DFT results

At the rVV10 level, 2H-SnS2 (P-3m1) shows a lowest ω_opt(Γ) (< 0 if imaginary) of 183.0 1/cm.

According to hybrid DFT (HSE06), GaZn₂PN₄ (I-4, #82) has an average electron effective mass of 0.31 m0.

According to r2SCAN+D3(BJ)-ATM, stannite CdCu₂SiTe₄ (under biaxial strain of +3% in the (110) plane, other dimensions fixed) has a calculated smallest valence-to-conduction band gap at the same k-point of 0.491 eV.

At the DFT (r2SCAN) level, Zn₃BeS₂Se₂ (Cmm2, #35) shows an average electron effective mass of 0.22 m0.

According to DFT-PBEsol, VNbTa (Imma, #74) has a K_0 of 201 GPa.

At the DFT (r2SCAN) level, Cr₄MnCaSe₈ (F-43m, #216) (-0.5% uniaxial deformation along [111]) (remark: without LO-TO splitting) shows a maximum zone-center phonon frequency (no LO-TO splitting) of 287 1/cm.

According to GLLB-SC, ZnCaSrN₂ (I4mm, #107) has an average electron effective mass of 0.42 m0.

According to DFT (r2SCAN), YLa₂Al (I-4m2, #119) has an enthalpy of formation of -0.2 eV/atom.

At the PET-MAD-S 1.6 (machine-learned potential) level, Ti4CN2 (I-4m2) shows a lowest ω_opt(Γ) (< 0 if imaginary) of 232.9 1/cm.

According to DFT (r2SCAN), Fe2Si (P-3m1) (remark: doubtful) has a density of states within about 0.2 eV of the Fermi energy of 0.359 states/eV per atom, a spin polarization near the Fermi level of 58.30 % and a largest on-site spin moment of 2.773 μB.

According to rev-vdW-DF2, PdSn₂TeS₄Se (P1, #1) (remark: doubtful: it includes the strain energy of another functional's geometry) has an enthalpy of formation of -0.4 eV/atom.

At the DFT (r2SCAN) level, Mg₃GeO (Pm-3m, #221) shows an enthalpy of formation of -1.2 eV/atom.

According to DFT (r2SCAN), CuCs₃F₆ (P-1, #2) (P = 6 GPa) has a calculated VBM–CBM gap of 1.9 eV.

According to DFT (LDA), Be₄S₃O (P-43m, #215) has an ε(0) of 8.

At the GFN1-xTB (tight binding) level, Mo₃WSe₈ (P-6m2, #187) (+0.75% uniaxial deformation along [11-20]) (remark: doubtful: it relaxed to a cell whose proportions differ from the given one's by over 8%) shows a V/N of 20 Å3/atom.

At the rSCAN level, WAlO4 (Cmmm) (+3.6% biaxial strain in the (010) plane) shows a density of states within about 0.2 eV of the Fermi energy of 0.168 states/eV per atom, a strain energy of 44.13 meV per atom and an average in-plane stress (tensile positive) of 18.71 GPa.

At the PET-OMAD-S (machine-learned potential) level, Mg3Sn2Te5 (C2/m) shows a K_0 of 45 GPa.

At the optB88-vdW level, In₂Cu₂STe₃ (C2, #5) shows a V/N of 29 Å3/atom.

At the DFT-PBEsol level, Co₄Mn₃Ge₂ (P-3m1, #164) shows a net magnetic moment μ of 1.4 μ_B/atom.

At the DFT (r2SCAN) level, Sn₂SiGe₃ (Cm, #8) shows a lowest ω_opt(Γ) (< 0 if imaginary) of 65.66 1/cm, a directionally averaged lattice thermal conductivity κ_L at 300 K of 25.18 W/(m·K) and an average lattice thermal conductivity of the isotopically pure crystal at 300 K of 27.75 W/(m·K).

According to PBEsol+SOC, CuGd₃O₆ (P-1, #2) has a largest on-site spin moment of 6.728 μB and a maximum absolute local orbital moment of 0.017 μB.

According to MS2, PtLuGe₃ (I4mm, #107) (using the LaPtGe₃ cell parameters) has a calculated VBM–CBM gap of 0.0 eV.

According to DFT-PBEsol, D019 Ir₃Mo (ε_biax = +1.5% in the (0001) plane) has a V/N of 15 Å3/atom. In experiments on unstrained Ir3Mo (P63/mmc), the volume is 14.29 Å³/atom (diffraction).

At the DFT (r2SCAN) level, ScY₂MgN (P4/mmm, #123) shows a V/N of 22 Å3/atom.

At the r2SCAN+D3(BJ) level, RhAsSe (P2₁3, #198) (P = 10 GPa) shows an ε(0) of 21.

According to rSCAN, RuIr (P4/mmm) has a calculated VBM–CBM gap of 0.0 eV.

According to HSE06+D3(BJ), GaYTe₃ (Cmc2₁, #36) has a V/N of 32 Å3/atom.

According to DFT (r2SCAN), BaLuO2Cl (P4mm) (remark: without LO-TO splitting) has a maximum zone-center phonon frequency (no LO-TO splitting) of 458 1/cm.

At the MACE-MPA-0+D3(BJ) (machine-learned potential) level, Ga4AlP3As2 (R3m) (+3% biaxial strain in the (10-10) plane) shows a V/N of 22 Å3/atom.

According to DFT (r2SCAN), LaSbO₄ (lanthanum orthoantimonate) (I4₁/a, #88) has a C33 of 168.8 GPa, a C44 of 37.48 GPa, a Poisson's ratio (Hill) of 0.354, a longitudinal wave speed c_L in a polycrystal of 5.265 km s⁻¹, a polycrystalline transverse sound velocity of 2.500 km s⁻¹ and a Debye temperature derived from elastic moduli of 344.7 K.

According to MACE-MPA-0 (machine-learned potential), RhNiBaP₂ (I-4m2, #119) has an isotropic shear modulus μ (Hill approximation) of 34.12 GPa, an E_Hill of 87.68 GPa, a C11 of 133.9 GPa, a C12 of 37.96 GPa, a C13 of 47.53 GPa and a C33 of 86.43 GPa.

At the rVV10 level, SnHfS₄ (C2/c, #15) shows a V/N of 23 Å3/atom.